Simulation summary

optB88-vdW gives a freestanding sheet of WMoS2Se2 (Cm, no. 8) (2L) an ionization energy of 5.42 eV.

DFT (PBEsol) predicts that MoP2 (Cmc21) has a lattice constant a of 3.123 Å, a lattice constant b of 11.14 Å, a lattice constant c of 4.949 Å, a density of 6.093 g/cm³, a mean distance to the nearest neighbour of 2.264 Å and a shortest distance between two atoms of 2.162 Å. In experiments on MoP2 (Cmc21), a = 3.13, b = 11.12 Å (single crystal, single-crystal X-ray diffraction, on the paper's own axes).

r2SCAN meta-GGA predicts that S replacing Sb (next to 6 Au and 3 Ca) in Ca3Au3PSb2 (P-6, no. 174) (8.33% S substitution) has a density of states within about 0.4 eV of the Fermi level of 0.119 states/eV per atom.

PET-OMAD-S (machine-learned potential) predicts that the (1 1 0) surface plane of bcc Nb (13.8 Å thick film) has a surface energy of 2.12 J/m². In the lab, Nb (Im-3m) shows a mean surface energy of 2.1 J/m² (high temperature, printed temperature unit doubtful).

LDA+U gives Sb replacing Hf in HfGeO4 (C2/c, no. 15) (1/4 substitution) (remark: doubtful) a net spin moment of the cell of 0.001 μB and a largest spin moment on one atom of 0.000 μB.

DFT (PBE) predicts that Hf3Ti (Imm2, no. 44) has a density of 11.40 g/cm³, a mean distance to the nearest neighbour of 3.050 Å, a lattice constant a of 3.150 Å, a lattice constant b of 9.914 Å, a lattice constant c of 5.441 Å and a mean distance from Hf to its 12 nearest neighbours of 3.112 Å.

PBE+D3(BJ) predicts that a sheet of Sb2SeTe2 (R3m) (1 layer) has an electron effective mass of 0.11 electron masses.

r2SCAN meta-GGA predicts that the (1 0 1) surface plane of sellaite (MgF2) (10.3 Å thick film) has an ionization energy of 8.80 eV.

DFT (PBE) predicts that a (0001) film of TaGe2 (about 9 Å thick, with Si for the outermost Ge) has a density of states within about 0.2 eV of the Fermi level of 0.646 states/eV per atom.

PET-OMAD-S (machine-learned potential) gives ScInN2 (P3m1, no. 156) a volume of 14.8 Å³ per atom.

DFT (PBEsol) gives the (0001) surface plane of W4Mo (R-3m, no. 166) (13.7 Å thick film) a work function of 4.30 eV.

PW91 predicts that NiSi (Pmmn, no. 59) has a density of states within about 0.2 eV of the Fermi level of 0.292 states/eV per atom and a mean Fermi velocity of 5.746 10⁵ m/s.